Simulation summary

Compound & Space group & Theory & Remark & Result & observed \\
\hline
β-In0.25Ga1.75O3/β-Al0.25In0.25Ga1.5O3 on β-Ga2O3(001) & - & a dielectric-dependent hybrid+SOC & - & electron barrier from the first layer into the second 0.164 eV; computed first layer's gap 4.86 eV; computed second layer's gap 5.04 eV & - \\
Mo(100) contact to monolayer antimonene & - & r²SCAN+rVV10 & the sheet didn't stay whole & unrelaxed work of separation 4.41 J/m²; spacing 1.85 Å; work function of the contact 3.93 eV; change of vacuum level on adding the sheet 0.512 eV & - \\
orthorhombic SnS(100) on a hexagonal CaIn2P2(10-10) substrate & - & r²SCAN+rVV10 with HSE06 band edges & - & valence offset (film less substrate) -1.54 eV; conduction offset (film less substrate) -1.45 eV & - \\
Pnma GeSe(001) on F-43m ScPdSb(110), fit 2 & - & r²SCAN+rVV10 with HSE06 band edges & - & valence offset (film less substrate) -0.840 eV; conduction offset (film less substrate) 0.0913 eV & - \\
cubic RuAl(110) on top of tetragonal CuGaTe2(110) & - & r²SCAN+rVV10 with HSE06 band edges & this method failed a lab check: a barrier's change between two metals on one substrate & electron barrier 0.543 eV; hole barrier 0.657 eV & - \\
Ba3V2O8 & R-3m & r²SCAN & - & volume 15.9 Å³ per atom & volume = 15.88 Å³/atom (diffraction) \\
interface of Al0.4375Ga0.5625As0.75Sb0.25 with InAlAs (In content 18.75%), (001) orientation, at the in-plane lattice constant of InP & - & HSE06+SOC & - & electron barrier from the first layer into the second 0.0209 eV; hole barrier from the first layer into the second 0.472 eV; computed first layer's gap 1.26 eV; computed second layer's gap 1.75 eV & - \\
hexagonal NbSe2(0001)/zircon-type YVO4(100) junction & - & r²SCAN+rVV10 & this method failed a lab check: work of separation & work of separation 0.386 J/m² & - \\
bilayer MoCoTeO6 & - & r²SCAN+rVV10 & this method failed a lab check: normal stiffness & normal stiffness 116 GPa/nm & - \\
rocksalt lead monotelluride & - & r²SCAN+rVV10 & - & bulk modulus 45 GPa & bulk modulus = 39 GPa (cubic, 298 K) \\
tetragonal Nd2O2Te(101) on a wurtz-stannite AgCd2GaS4(010) substrate & - & r²SCAN+rVV10 with HSE06 band edges & 4f levels left out & valence offset (film less substrate) 1.47 eV; conduction offset (film less substrate) 1.41 eV & - \\
C2/c Y2SiO5(11-1) on Fddd RuAl2(001) & - & r²SCAN+rVV10 with HSE06 band edges & - & valence offset (film less substrate) -4.33 eV; conduction offset (film less substrate) 1.63 eV & - \\